Simulation summary

At the r2SCAN level, CdPtS₃ in #148 shows a net magnetic moment of 0.00 μB per atom. At the r2SCAN+rVV10 level, GaAlSb2 in P-4m2 (temperature: 300) shows a lattice thermal conductivity along c at 300 K by the Boltzmann equation in r2SCAN of 38.78 W/(m K). At the r2SCAN+rVV10 level, Cs₂NaSbF₆ (111) in #225 shows a surface energy of 0.38 J/m². According to r2SCAN, V₃O₈ in #65 has a density of 3.59 g/cm³, an energy above competing phases of 207 meV/atom, a cohesive energy of 5.50 eV/atom and a states at Fermi level of 0.17 per eV per atom. According to perturbation theory (r2SCAN), TlLaSe₂ in #227 (temperature: 600, bands: hse06, carriers: holes, doping: 19) has an electronic permittivity, as AMSET was given it of 7.2. At the PBEsol level, Nb₃W in #225 shows a formation energy of -0.03 eV per atom. At the Boltzmann equation in r2SCAN level, BaPtO3 in P63cm (temperature: 300) shows a lattice thermal conductivity in r2SCAN at 300 K in the worst direction of 1.88 W/(m K), a ratio of the lattice thermal conductivity in r2SCAN at 300 K in the best direction to that in the worst of 12.0, a mean width of the phonons, as a share of their frequency, in r2SCAN at 300 K of 1.3 % and a share of the lattice thermal conductivity that is tunnelling between modes at 300 K by the Boltzmann equation in r2SCAN of 3.55 %. Experimentally, CaGeO3 (P-1) has a formation enthalpy of -1280 kJ/mol (298 K, thermochemical tables). According to r2SCANh, CaGeO₃ wollastonite in #2 has a formation energy of -2.54 eV per atom. At the r2SCAN level, V₆MnFe₃ in #166 shows a largest atomic moment of 2.47 μB, a magnetisation of 0.00 T and a size of the spin polarisation at Fermi level of 0.00 %. According to r2SCAN, TcAlGe in #123 has a bulk modulus of 189 GPa. As measured, Be2SiO4 (R-3) has a band gap of 8.5 eV (single crystal, 300 K, estimate from VUV reflection and luminescence excitation spectra). At the r2SCAN level, Be₂SiO₄ in #122 shows a calculated least direct gap of 6.99 eV. According to r2SCAN, orthorhombic PtGe (210) has a work function of 5.01 eV.